Computed values

## O6TeY2 (10-11) surface (R-3), 4.9 Å thick film
HSE06@PBE results
VBM depth below vacuum: 7.1 eV

## WMoTe4 (Cm), sheet, 3 layers
PBE+D3(BJ) results
remark: doubtful
VBM depth below vacuum: 4.7 eV

## Pb5S4Se (100) surface (C2/m), 6.2 Å thick film
HSE06@PBE results
remark: doubtful: the step to a band edge, which was taken from another method's bands, may not hold here
VBM depth below vacuum: 5.1 eV

## Br3CsPb (100) surface (I4/mcm), 4.1 Å thick film
PBE+D3 results
VBM depth below vacuum: 5.7 eV
measured: Br3CsPb (orthorhombic perovskite, Pnma): ionisation energy = 5.61 eV (film, UPS)

## wurtzite AsGa (10-10) surface (P6_3mc), 3.5 Å thick film
PBE results
VBM depth below vacuum: 5.3 eV
measured: AsGa (F-43m): ionisation energy = 5.5 eV (sum of gap and electron affinity)

## CLi (100) surface (Immm), 7.3 Å thick film
HSE06@PBE results
VBM depth below vacuum: 6.9 eV

## PbSb2Te4 (R-3m), atomically thin sheet, 1 ML
LDA results
VBM depth below vacuum: 5.4 eV

## HfSe6Zr2 (R-3), atomically thin sheet, 2-layer stack
PBE+D3(BJ) results
VBM depth below vacuum: 5.5 eV

## marcasite FeS2 (010) surface (Pnnm), 8.1 Å thick film
HSE06 results
remark: doubtful
VBM depth below vacuum: 5.9 eV

## rhombohedral BiI3 (R-3), sheet, 2 layers
HSE06+D3(BJ) results
VBM depth below vacuum: 7.0 eV
measured: BiI3 (R-3): ionisation energy = 6.3 eV (film, ultraviolet photoelectron spectroscopy)

## ferroelectric LiNbO3 (11-20) surface (R3c), 7.7 Å thick film
PBEsol results
VBM depth below vacuum: 7.2 eV

## F2Mg (001) surface (Pa-3), 9.9 Å thick film
HSE06@PBE results
VBM depth below vacuum: 10.1 eV

## 3C-SiC (F-43m), (110) surface, 4.6 Å film, hydrogen-capped
PBEsol results
VBM depth below vacuum: 5.2 eV

## tetradymite-type Sb2SeTe2, atomically thin sheet, 1 ML
HSEsol results
VBM depth below vacuum: 5.2 eV

## LuNaO2 (001) surface (I4_1/amd), 5.0 Å thick film
PBE results
VBM depth below vacuum: 4.6 eV

## As2Sb2SeTe5 (Pm), atomically thin sheet, 2-layer stack
HSE06 results
remark: doubtful
VBM depth below vacuum: 4.7 eV